Computed values

zinc blende CdTe, -3% strain applied along the [111] axis | PBEsol (remark: without LO-TO splitting) | ω_max(Γ): 145 cm^-1; vs experiment: unstrained CdTe (F-43m): highest zone-centre phonon = 141 cm⁻¹ (Raman scattering)
hexagonal GaN, ε_biax = -0.75% in the (0001) plane | PBEsol (remark: without LO-TO splitting) | ω_max(Γ): 684 cm^-1; vs experiment: unstrained GaN (P63mc): highest zone-centre phonon = 692 cm⁻¹ (300 K, inelastic x-ray scattering)
trigonal GaBPSb in P3m1, no. 156, 3 GPa | PBEsol (remark: without LO-TO splitting) | ω_max(Γ): 691 cm^-1
hexagonal NbMoHfC in P-6m2, no. 187 | SevenNet-0 (machine-learned potential) (remark: without LO-TO splitting) | ω_max(Γ): 478 cm^-1
hcp Ag, +1% strain applied along the [1-100] axis | SCC-DFTB (tight binding) (remark: without LO-TO splitting) | ω_max(Γ): 105 cm^-1
AlB2-type YB2 in P6/mmm | r2SCAN (remark: without LO-TO splitting) | ω_max(Γ): 613 cm^-1
MgCu2-type BaPt2 | PET-OMAD-S (machine-learned potential) (remark: without LO-TO splitting) | ω_max(Γ): 169 cm^-1
tetragonal NbCu2Ir in P4/mmm, no. 123 | PBEsol (remark: without LO-TO splitting) | ω_max(Γ): 241 cm^-1
cubic CdSe in F-43m, no. 216 | PBEsol (remark: without LO-TO splitting) | ω_max(Γ): 168 cm^-1; vs experiment: zone-centre TO phonon = 169 cm⁻¹ (zincblende, 300 K)
rhombohedral InAlNSb in R3m, no. 160 | r2SCAN (remark: without LO-TO splitting) | ω_max(Γ): 682 cm^-1
Al3P2As in Imm2 | PET-MAD-S 1.6 (machine-learned potential) (remark: without LO-TO splitting) | ω_max(Γ): 429 cm^-1
B2 AuZn | rev-vdW-DF2 (remark: without LO-TO splitting) | ω_max(Γ): 135 cm^-1
Pt2Si in I4/mmm | PBEsol (remark: without LO-TO splitting) | ω_max(Γ): 344 cm^-1
tetragonal Zr3CN2 in I4/mmm, no. 139 | PET-OMat-S (machine-learned potential) (remark: without LO-TO splitting) | ω_max(Γ): 541 cm^-1
trigonal AlBPSb in P3m1, no. 156 | LDA (remark: without LO-TO splitting) | ω_max(Γ): 677 cm^-1
zinc blende ZnSe in F-43m, no. 216, ε_biax = +2.4% in the (001) plane | Stillinger-Weber (force field) (remark: without LO-TO splitting) | ω_max(Γ): 334 cm^-1; vs experiment: unstrained ZnSe (zincblende, F-43m): highest zone-centre phonon = 207 cm⁻¹ (Raman scattering)
zinc blende GaAs | PET-OMAD-S (machine-learned potential) (remark: without LO-TO splitting) | ω_max(Γ): 255 cm^-1; vs experiment: highest zone-centre phonon = 268.2 cm⁻¹ (far-infrared ellipsometry)
trigonal InGaP2 in P3m1, no. 156 | PBEsol (remark: without LO-TO splitting) | ω_max(Γ): 352 cm^-1; vs experiment: InGaP2 (alloy, F-43m): highest zone-centre phonon = 372 cm⁻¹ (infrared transmission)
YAlN2 in P3m1, at 1.5 GPa | PET-OMAD-S (machine-learned potential) (remark: without LO-TO splitting) | ω_max(Γ): 708 cm^-1
B2 RuAl in Pm-3m | PBEsol (remark: without LO-TO splitting) | ω_max(Γ): 322 cm^-1
cubic diamond (C), 4 GPa | PBE (remark: without LO-TO splitting) | ω_max(Γ): 1306 cm^-1; vs experiment: C (diamond, Fd-3m) at ambient pressure: highest zone-centre phonon = 1332 cm⁻¹ (single crystal, Raman)
hexagonal YGa2 in P6/mmm, no. 191, ε_biax = +1.2% in the (0001) plane | PET-OMAD-S (machine-learned potential) (remark: without LO-TO splitting) | ω_max(Γ): 261 cm^-1
B2 CaCd | PBEsol (remark: without LO-TO splitting) | ω_max(Γ): 150 cm^-1
rhombohedral CdCl2 in R-3m, no. 166, +1.6% strain applied along the [11-20] axis | PET-MAD-S 1.6+D3(BJ) (machine-learned potential) (remark: without LO-TO splitting) | ω_max(Γ): 234 cm^-1
cubic TiCu2Ga in Fm-3m, no. 225 | PET-OMAD-S (machine-learned potential) (remark: without LO-TO splitting) | ω_max(Γ): 243 cm^-1
rhombohedral ScInN2 in R3m, no. 160 | PET-OMat-S (machine-learned potential) (remark: without LO-TO splitting) | ω_max(Γ): 565 cm^-1
antifluorite Mg2Sn | PBE (remark: without LO-TO splitting) | ω_max(Γ): 210 cm^-1; vs experiment: highest zone-centre phonon = 221 cm⁻¹ (antifluorite, ceramic, 300 K, Raman spectroscopy)
hcp Cd, 4 GPa | LDA (remark: without LO-TO splitting) | ω_max(Γ): 142 cm^-1
rhombohedral AlBP2 in R3m, no. 160, +1.6% strain applied along the [0001] axis | optB88-vdW (remark: without LO-TO splitting) | ω_max(Γ): 674 cm^-1
CoTi3 in P4/mmm | PBEsol (remark: without LO-TO splitting) | ω_max(Γ): 272 cm^-1
rhombohedral SrHgO2 in R-3m, no. 166, lattice fixed to that of BaHgO2 | PBEsol (remark: without LO-TO splitting) | ω_max(Γ): 586 cm^-1
half-Heusler LiAlSi, ε_biax = +2% in the (110) plane | PBEsol (remark: without LO-TO splitting) | ω_max(Γ): 366 cm^-1